Calculated properties

PBEsol+DMFT at 600 K with a fixed double counting, paramagnetic predicts that Ca$_{2}$CuCoN$_{2}$ [Pmmm] (double counting: fixed, bands: pbesol, kelvin: 600) has a DMFT-calculated electronic gap of the paramagnet of 0.0 eV, a maximum persistent local moment μ$_{loc}$ (one Cartesian component, paramagnetic DMFT) of 1.50 Bohr magnetons and a maximum instantaneous local moment along a single axis (DMFT) of 1.80 Bohr magnetons.
r2SCAN+DMFT at 600 K with a fixed double counting, paramagnetic predicts that Ti$_{4}$MnAl$_{3}$ [P4/mmm] (double counting: fixed, bands: r2scan, kelvin: 600) has a DMFT-calculated electronic gap of the paramagnet of 0.0 eV, a DMFT mass enhancement of 1.25, a DMFT electronic specific heat coefficient per formula unit of 27.7 mJ/(mol K²), a maximum persistent local moment μ$_{loc}$ (one Cartesian component, paramagnetic DMFT) of 0.27 Bohr magnetons and a maximum instantaneous local moment along a single axis (DMFT) of 1.75 Bohr magnetons.
PBEsol+DMFT at 600 K with a fixed double counting, paramagnetic gives Pr2Co2Al [Immm] (remark: 4f levels left out; 4f moments left out) a DMFT-calculated electronic gap of the paramagnet of 0.0 eV, a DMFT mass enhancement of 1.50, a DMFT electronic specific heat coefficient per formula unit of 25.8 mJ/(mol K²), a maximum instantaneous local moment along a single axis (DMFT) of 1.50 Bohr magnetons and a maximum persistent local moment μ$_{loc}$ (one Cartesian component, paramagnetic DMFT) of 0.40 Bohr magnetons.
PBEsol+DMFT at 600 K with a fixed double counting, paramagnetic gives LiZn$_{3}$Ti$_{2}$V$_{2}$N$_{8}$ [P$\bar{4}$] (double counting: fixed, bands: pbesol, kelvin: 600) a DMFT-calculated electronic gap of the paramagnet of 0.0 eV, a DMFT mass enhancement of 1.20, a DMFT electronic specific heat coefficient per formula unit of 15.2 mJ/(mol K²), a maximum persistent local moment μ$_{loc}$ (one Cartesian component, paramagnetic DMFT) of 0.25 Bohr magnetons and a maximum instantaneous local moment along a single axis (DMFT) of 1.62 Bohr magnetons.
r2SCAN+DMFT at 600 K with a fixed double counting, paramagnetic gives Mn$_{11}$Si$_{9}$N$_{20}$ [I$\bar{4}$] (double counting: fixed, bands: r2scan, kelvin: 600) a DMFT-calculated electronic gap of the paramagnet of 0.0 eV, a maximum persistent local moment μ$_{loc}$ (one Cartesian component, paramagnetic DMFT) of 4.51 Bohr magnetons and a maximum instantaneous local moment along a single axis (DMFT) of 4.56 Bohr magnetons.
r2SCAN+DMFT at 600 K with a fixed double counting, paramagnetic predicts that RuRe$_{2}$O$_{6}$ [Pbcn] (double counting: fixed, bands: r2scan, kelvin: 600) has a DMFT-calculated electronic gap of the paramagnet of 0.0 eV, a DMFT mass enhancement of 1.23, a DMFT electronic specific heat coefficient per formula unit of 12.3 mJ/(mol K²), a maximum persistent local moment μ$_{loc}$ (one Cartesian component, paramagnetic DMFT) of 0.26 Bohr magnetons and a maximum instantaneous local moment along a single axis (DMFT) of 1.39 Bohr magnetons.
PBEsol+DMFT at 600 K, paramagnetic predicts that MnHf$_{3}$N$_{3}$ [P4/nmm] (double counting: following, bands: pbesol, kelvin: 600) has a DMFT-calculated electronic gap of the paramagnet of 0.0 eV, a long-time local moment from DMFT of 2.20 Bohr magnetons and a DMFT instantaneous local magnetic moment of 2.85 Bohr magnetons.
PBEsol+DMFT at 600 K, paramagnetic predicts that FeTh$_{2}$N$_{4}$ [I4/mmm] (double counting: following, bands: pbesol, kelvin: 600) has a DMFT-calculated electronic gap of the paramagnet of 0.0 eV, a DMFT mass enhancement of 2.70, a DMFT electronic specific heat coefficient per formula unit of 38.3 mJ/(mol K²), a maximum persistent local moment μ$_{loc}$ (one Cartesian component, paramagnetic DMFT) of 1.31 Bohr magnetons and a maximum instantaneous local moment along a single axis (DMFT) of 2.06 Bohr magnetons.
PBEsol+DMFT at 600 K with a fixed double counting, paramagnetic predicts that CoPdSn [P4/nmm] (double counting: fixed, bands: pbesol, kelvin: 600) has a DMFT-calculated electronic gap of the paramagnet of 0.0 eV, a DMFT mass enhancement of 2.64, a DMFT electronic specific heat coefficient per formula unit of 29.3 mJ/(mol K²), a maximum persistent local moment μ$_{loc}$ (one Cartesian component, paramagnetic DMFT) of 0.99 Bohr magnetons and a maximum instantaneous local moment along a single axis (DMFT) of 1.62 Bohr magnetons.
Experimentally, CoBi3 (Pnma) has a band gap of 0 eV (a metal, no gap). r2SCAN+DMFT at 600 K with a fixed double counting, paramagnetic gives CoBi$_{3}$ [P$\bar{3}$] (double counting: fixed, bands: r2scan, kelvin: 600) a DMFT-calculated electronic gap of the paramagnet of 0.0 eV, a maximum persistent local moment μ$_{loc}$ (one Cartesian component, paramagnetic DMFT) of 0.59 Bohr magnetons and a maximum instantaneous local moment along a single axis (DMFT) of 1.55 Bohr magnetons.
PBEsol+DMFT at 600 K with a fixed double counting, paramagnetic gives LiFeTe$_{2}$ [P$\bar{3}$m1] (double counting: fixed, bands: pbesol, kelvin: 600) a DMFT-calculated electronic gap of the paramagnet of 0.0 eV, a maximum persistent local moment μ$_{loc}$ (one Cartesian component, paramagnetic DMFT) of 2.62 Bohr magnetons and a maximum instantaneous local moment along a single axis (DMFT) of 2.83 Bohr magnetons.
r2SCAN+DMFT at 600 K with a fixed double counting, paramagnetic predicts that La6Ni23 [Fm-3m] (double counting: fixed, bands: r2scan, kelvin: 600) has a DMFT-calculated electronic gap of the paramagnet of 0.0 eV, a DMFT mass enhancement of 1.50, a DMFT electronic specific heat coefficient per formula unit of 166.1 mJ/(mol K²), a maximum persistent local moment μ$_{loc}$ (one Cartesian component, paramagnetic DMFT) of 0.25 Bohr magnetons and a maximum instantaneous local moment along a single axis (DMFT) of 1.02 Bohr magnetons.
r2SCAN+DMFT at 600 K with U = 6.2 eV and a fixed double counting, paramagnetic gives Fe$_{9}$Co$_{4}$ [I4/m] (u: 6.2, double counting: fixed, bands: r2scan, kelvin: 600) a DMFT-calculated electronic gap of the paramagnet of 0.0 eV, a maximum persistent local moment μ$_{loc}$ (one Cartesian component, paramagnetic DMFT) of 2.27 Bohr magnetons and a maximum instantaneous local moment along a single axis (DMFT) of 2.59 Bohr magnetons.
PBEsol+DMFT at 600 K with a fixed double counting, paramagnetic predicts that TiNb4Se8 [P63/mmc] (double counting: fixed, bands: pbesol, kelvin: 600) has a DMFT-calculated electronic gap of the paramagnet of 0.0 eV, a DMFT mass enhancement of 1.69, a DMFT electronic specific heat coefficient per formula unit of 17.2 mJ/(mol K²), a maximum persistent local moment μ$_{loc}$ (one Cartesian component, paramagnetic DMFT) of 0.63 Bohr magnetons and a maximum instantaneous local moment along a single axis (DMFT) of 1.70 Bohr magnetons.
r2SCAN+DMFT at 600 K with a fixed double counting, paramagnetic gives SmCrCoSi$_{2}$ [P4/nmm] (double counting: fixed, bands: r2scan, kelvin: 600) (remark: 4f levels left out; 4f moments left out) a DMFT-calculated electronic gap of the paramagnet of 0.0 eV and a long-time local moment from DMFT of 1.15 Bohr magnetons.
PBEsol+DMFT at 600 K with a fixed double counting, paramagnetic predicts that TbCoIn$_{2}$ [Pmma] (double counting: fixed, bands: pbesol, kelvin: 600) (remark: 4f levels left out; 4f moments left out) has a DMFT-calculated electronic gap of the paramagnet of 0.0 eV, a DMFT mass enhancement of 2.22, a DMFT electronic specific heat coefficient per formula unit of 33.1 mJ/(mol K²), a maximum persistent local moment μ$_{loc}$ (one Cartesian component, paramagnetic DMFT) of 0.92 Bohr magnetons and a maximum instantaneous local moment along a single axis (DMFT) of 1.64 Bohr magnetons.
r2SCAN+DMFT at 600 K with a fixed double counting, paramagnetic predicts that Hf$_{5}$NbC$_{6}$ [C2/m] has a DMFT-calculated electronic gap of the paramagnet of 0.0 eV, a DMFT mass enhancement of 1.01, a DMFT electronic specific heat coefficient per formula unit of 5.0 mJ/(mol K²), a maximum instantaneous local moment along a single axis (DMFT) of 1.63 Bohr magnetons and a maximum persistent local moment μ$_{loc}$ (one Cartesian component, paramagnetic DMFT) of 0.00 Bohr magnetons.
When Mn3B4 (Immm) is measured, the band gap is 0 eV (metallic, no gap). r2SCAN+DMFT at 600 K with J = 0.82 eV and a fixed double counting, paramagnetic gives Mn3B4 [Immm] (j: 0.82, double counting: fixed, bands: r2scan, kelvin: 600) a DMFT-calculated electronic gap of the paramagnet of 0.0 eV, a maximum persistent local moment μ$_{loc}$ (one Cartesian component, paramagnetic DMFT) of 1.52 Bohr magnetons and a maximum instantaneous local moment along a single axis (DMFT) of 2.37 Bohr magnetons.
PBEsol+DMFT at 600 K with a fixed double counting, paramagnetic gives Mo$_{2}$MnB$_{2}$ [P4/mbm] (double counting: fixed, kelvin: 600) a DMFT-calculated electronic gap of the paramagnet of 0.0 eV, a long-time local moment from DMFT of 2.20 Bohr magnetons and a DMFT instantaneous local magnetic moment of 2.72 Bohr magnetons.
PBEsol+DMFT at 600 K with a fixed double counting, paramagnetic predicts that MgCrC [Pbcm] (double counting: fixed, bands: pbesol, kelvin: 600) has a DMFT-calculated electronic gap of the paramagnet of 0.0 eV, a DMFT mass enhancement of 1.59, a DMFT electronic specific heat coefficient per formula unit of 7.2 mJ/(mol K²), a maximum persistent local moment μ$_{loc}$ (one Cartesian component, paramagnetic DMFT) of 0.54 Bohr magnetons and a maximum instantaneous local moment along a single axis (DMFT) of 1.97 Bohr magnetons.
r2SCAN+DMFT at 600 K with a fixed double counting, paramagnetic gives Cr3MnSi4 [R3] (double counting: fixed, bands: r2scan, kelvin: 600) a DMFT-calculated electronic gap of the paramagnet of 0.0 eV, a maximum persistent local moment μ$_{loc}$ (one Cartesian component, paramagnetic DMFT) of 0.71 Bohr magnetons and a maximum instantaneous local moment along a single axis (DMFT) of 2.01 Bohr magnetons.
PBEsol+DMFT at 600 K with a fixed double counting, paramagnetic predicts that LaYCo$_{2}$Ni$_{6}$B$_{2}$ [P6/mmm] (double counting: fixed, kelvin: 600) has a DMFT-calculated electronic gap of the paramagnet of 0.0 eV, a DMFT mass enhancement of 2.40, a DMFT electronic specific heat coefficient per formula unit of 69.3 mJ/(mol K²), a maximum persistent local moment μ$_{loc}$ (one Cartesian component, paramagnetic DMFT) of 0.90 Bohr magnetons and a maximum instantaneous local moment along a single axis (DMFT) of 1.62 Bohr magnetons.
r2SCAN+DMFT at 600 K with a fixed double counting, paramagnetic gives Ni3Pd2Cu3 [P4mm] (double counting: fixed, bands: r2scan, kelvin: 600) a DMFT-calculated electronic gap of the paramagnet of 0.0 eV, a maximum persistent local moment μ$_{loc}$ (one Cartesian component, paramagnetic DMFT) of 0.35 Bohr magnetons and a maximum instantaneous local moment along a single axis (DMFT) of 1.00 Bohr magnetons.
r2SCAN+DMFT at 600 K with a fixed double counting, paramagnetic gives W$_{2}$MnB$_{2}$ [P4/mbm] (double counting: fixed, bands: r2scan, kelvin: 600) a DMFT-calculated electronic gap of the paramagnet of 0.0 eV, a long-time local moment from DMFT of 1.63 Bohr magnetons and a DMFT instantaneous local magnetic moment of 2.35 Bohr magnetons.
As measured, CoS2 (Pa-3) has a band gap of 0 eV (a metal, no gap). r2SCAN+DMFT at 600 K with a fixed double counting, paramagnetic predicts that CoS2 [P63/mmc] (double counting: fixed, kelvin: 600) has a DMFT-calculated electronic gap of the paramagnet of 0.0 eV.
PBEsol+DMFT at 600 K with a fixed double counting, paramagnetic gives Ti$_{2}$CrCoAs$_{2}$ [P2$_{1}$/m] (double counting: fixed, bands: pbesol, kelvin: 600) a DMFT-calculated electronic gap of the paramagnet of 0.0 eV, a DMFT mass enhancement of 1.71, a DMFT electronic specific heat coefficient per formula unit of 18.7 mJ/(mol K²), a maximum persistent local moment μ$_{loc}$ (one Cartesian component, paramagnetic DMFT) of 1.00 Bohr magnetons and a maximum instantaneous local moment along a single axis (DMFT) of 2.26 Bohr magnetons.
In the lab, Ti2O3 (corundum, R-3c) shows a band gap of 0.2 eV (approximate, semiconducting phase below 390 K). r2SCAN+DMFT at 600 K with J = 0.25 eV, paramagnetic predicts that Ti$_{2}$O$_{3}$ [Ia$\bar{3}$] (j: 0.25, double counting: following, bands: r2scan, kelvin: 600) has a DMFT-calculated electronic gap of the paramagnet of 0.0 eV, a maximum persistent local moment μ$_{loc}$ (one Cartesian component, paramagnetic DMFT) of 0.86 Bohr magnetons and a maximum instantaneous local moment along a single axis (DMFT) of 1.29 Bohr magnetons.
PBEsol+DMFT at 600 K with a fixed double counting, paramagnetic gives Co$_{2}$Rh$_{4}$Be$_{2}$Al$_{3}$ [I4/mmm] (double counting: fixed, bands: pbesol, kelvin: 600) a DMFT-calculated electronic gap of the paramagnet of 0.0 eV, a DMFT mass enhancement of 2.24, a DMFT electronic specific heat coefficient per formula unit of 71.0 mJ/(mol K²), a maximum persistent local moment μ$_{loc}$ (one Cartesian component, paramagnetic DMFT) of 0.82 Bohr magnetons and a maximum instantaneous local moment along a single axis (DMFT) of 1.58 Bohr magnetons.
r2SCAN+DMFT at 600 K with a fixed double counting, paramagnetic predicts that FeSiB [C2/m] has a DMFT-calculated electronic gap of the paramagnet of 0.0 eV, a maximum instantaneous local moment along a single axis (DMFT) of 1.66 Bohr magnetons and a maximum persistent local moment μ$_{loc}$ (one Cartesian component, paramagnetic DMFT) of 0.45 Bohr magnetons.
PBEsol+DMFT at 600 K with a fixed double counting, paramagnetic predicts that VAu$_{4}$ [I4/m] (double counting: fixed, bands: pbesol, kelvin: 600) has a DMFT-calculated electronic gap of the paramagnet of 0.0 eV, a maximum persistent local moment μ$_{loc}$ (one Cartesian component, paramagnetic DMFT) of 2.76 Bohr magnetons and a maximum instantaneous local moment along a single axis (DMFT) of 3.09 Bohr magnetons.
PBEsol+DMFT at 600 K with a fixed double counting, paramagnetic predicts that WMn2Al2Si4 [I4/mmm] (double counting: fixed, bands: pbesol, kelvin: 600) has a DMFT-calculated electronic gap of the paramagnet of 0.0 eV, a DMFT mass enhancement of 1.40, a DMFT electronic specific heat coefficient per formula unit of 9.5 mJ/(mol K²), a maximum persistent local moment μ$_{loc}$ (one Cartesian component, paramagnetic DMFT) of 0.27 Bohr magnetons and a maximum instantaneous local moment along a single axis (DMFT) of 1.80 Bohr magnetons.
r2SCAN+DMFT at 600 K with a fixed double counting, paramagnetic predicts that LaCrCoSi$_{2}$ [P4/nmm] (double counting: fixed, bands: r2scan, kelvin: 600) has a DMFT-calculated electronic gap of the paramagnet of 0.0 eV.